First-principles data

Within vdW-DF2, monoclinic Cu2GeS3 (Cc) is found to have a compressional wave velocity vp of 4.82 km s⁻¹, a transverse sound speed cT of 2.62 km s⁻¹ and a characteristic Debye temperature Θ of 312 K. In experiments on it, the longitudinal speed of sound is 5.66 km/s (298 K, ultrasonic) and the Debye temperature is 254 K (300 K).

cubic strontium difluoride (Fm-3m, no. 225) was studied in revTPSS, where its compressional wave velocity vp equals 5.20 km s⁻¹, its transverse sound speed cT equals 2.90 km s⁻¹ and its characteristic Debye temperature Θ equals 378 K. Experiment gives it a longitudinal speed of sound of 5.21 km/s (fluorite, polycrystal), a transverse speed of sound of 2.856 km/s (fluorite, 295 K, Hill average of single-crystal constants, ultrasonic pulse) and a Debye temperature of 378 K (cubic, single crystal).

Within SCAN, Ti2AlC MAX phase (P63/mmc, no. 194) is found to have a compressional wave velocity vp of 8.77 km s⁻¹, a transverse sound speed cT of 5.52 km s⁻¹ and a characteristic Debye temperature Θ of 754 K. When it is measured, the longitudinal speed of sound is 8500 m/s (211 MAX phase), the transverse speed of sound is 5.298 km/s (polycrystal, ultrasonic speeds of sound) and the Debye temperature is 746 K (211 MAX phase, calorimetric).

α-titanium aluminium carbide 312 was studied in revPBE, where its compressional wave velocity vp equals 8.75 km s⁻¹, its transverse sound speed cT equals 5.47 km s⁻¹ and its characteristic Debye temperature Θ equals 762 K. As measured, it has a longitudinal speed of sound of 8880 m/s (312 MAX phase), a transverse speed of sound of 5440 m/s (312 MAX phase) and a Debye temperature of 760 K (from elastic constants, elastic measurements).

Within RPBE, cubic vanadium(II) oxide is found to have a compressional wave velocity vp of 6.47 km s⁻¹, a transverse sound speed cT of 3.17 km s⁻¹ and a characteristic Debye temperature Θ of 434 K. Experiment gives it a Debye temperature of 614 K.

LaTi2Al20 (Fd-3m, no. 227) was studied in revPBE+D3, where its compressional wave velocity vp equals 7.59 km s⁻¹, its transverse sound speed cT equals 4.67 km s⁻¹ and its characteristic Debye temperature Θ equals 603 K.

B1 magnesia was studied in vdW-DF-cx, where its compressional wave velocity vp equals 9.51 km s⁻¹, its transverse sound speed cT equals 5.95 km s⁻¹ and its characteristic Debye temperature Θ equals 920 K. As measured, it has a longitudinal speed of sound of 9.32 km/s (293 K), a transverse speed of sound of 6.03 km/s (295 K, Voigt-Reuss-Hill average of measured elastic constants) and a Debye temperature of 942 K (298 K, from elastic constants, sound velocities).

Within r2SCAN+D3, CrSb2 (chromium diantimonide) (Pnnm, no. 58) (remark: D3 may have made this false) is found to have a compressional wave velocity vp of 4.40 km s⁻¹, a transverse sound speed cT of 2.62 km s⁻¹ and a characteristic Debye temperature Θ of 302 K. Measurements on it find a Debye temperature of 291.1 K (single crystal, calorimetric, T^3 fit of low-temperature heat capacity).

CeTe3 (cerium tritelluride) (Cmcm, no. 63) was studied in MS2, where its compressional wave velocity vp equals 2.93 km s⁻¹, its transverse sound speed cT equals 1.72 km s⁻¹ and its characteristic Debye temperature Θ equals 166 K.

Within BLYP, rock-salt yttrium monosulphide (Fm-3m, no. 225) is found to have a compressional wave velocity vp of 5.48 km s⁻¹, a transverse sound speed cT of 2.91 km s⁻¹ and a characteristic Debye temperature Θ of 328 K. Experiment gives YS (Fm-3m) a longitudinal speed of sound of 5794 m/s (NaCl type, polycrystal), a transverse speed of sound of 3.181 km/s (single crystal, isotropic average of ultrasonic single-crystal elastic constants) and a Debye temperature of 370 K (from elastic constants, calculated from measured sound velocities, sound velocity).

Within vdW-DF2, cubic iron disulphide is found to have a compressional wave velocity vp of 7.41 km s⁻¹, a transverse sound speed cT of 4.72 km s⁻¹ and a characteristic Debye temperature Θ of 626 K. Measurements on it find a longitudinal speed of sound of 7.9 km/s (pyrite), a transverse speed of sound of 5.18 km/s (pyrite) and a Debye temperature of 620 K (calorimetric).

rutile SnO2 (P42/mnm) was studied in r2SCAN+D3, where its compressional wave velocity vp equals 7.03 km s⁻¹, its transverse sound speed cT equals 3.78 km s⁻¹ and its characteristic Debye temperature Θ equals 534 K. As measured, it has a longitudinal speed of sound of 7.02 km/s (rutile), a transverse speed of sound of 3.75 km/s (polycrystal, ultrasonic) and a Debye temperature of 555 K (single crystal, from elastic constants, from ultrasonic elastic constants).